Calculated properties

Crystal & Space group & Theory & Mean atomic volume [Å3/atom] & experimental value \\
\hline
ZrNi2Ge & Pnma & r2SCAN & 14.3 & - \\
cubic pyrochlore Ti2Bi2O7 & - & r2SCAN & 12.5 & - \\
Al2YSi2 & P-3m1 & r2SCAN & 20.0 & volume 20.06 Å³/atom (diffraction) \\
scheelite-type ZrGeO4 & - & r2SCAN & 10.5 & volume 10.41 Å³/atom (diffraction) \\
Heusler GaFeCo2 & - & r2SCAN & 11.4 & volume 11.80 Å³/atom (diffraction) \\
LaSrN4 & C2 & r2SCAN & 14.9 & - \\
Al2Ta & Pnma & r2SCAN & 16.0 & - \\
orthorhombic MgGeN2 & - & r2SCAN+rVV10 & 11.7 & - \\
YSr2SbO6 & P21/c & r2SCAN & 14.1 & - \\
Pt2Ir & Cmcm & r2SCAN & 14.9 & - \\
SnHf2 & Pnma & r2SCAN & 21.5 & - \\
Be2MgTe3 & Cmc21 & r2SCAN & 26.0 & - \\
CuAu-type GaInAs2 & - & r2SCAN+rVV10 & 25.2 & - \\
La3AlGe & Fmmm & r2SCAN & 28.6 & - \\
Ni2MgBiO6 & R3 & r2SCAN+rVV10 & 10.5 & - \\
orthorhombic perovskite InLaO3 & - & r2SCAN & 14.1 & volume 13.97 Å³/atom (295 K, diffraction) \\
Rh2Si & Pnma & r2SCAN & 13.1 & - \\
Pt2Mo-type VNi2 & Immm & r2SCAN & 11.1 & volume 11.57 Å³/atom (diffraction) \\
Ti4AlC3 & P63/mmc & r2SCAN & 12.1 & - \\
Ni4SnAs3 & P-6m2 & r2SCAN & 14.8 & - \\
ZrSc & P-6m2 & r2SCAN & 24.0 & - \\
Ti2Ni2Si3 & Cmcm & r2SCAN & 13.3 & - \\
ZrHf2C3 & P-3m1 & r2SCAN & 12.7 & - \\
CdPo & F-43m & r2SCAN+rVV10 & 37.7 & volume 37.01 Å³/atom (diffraction) \\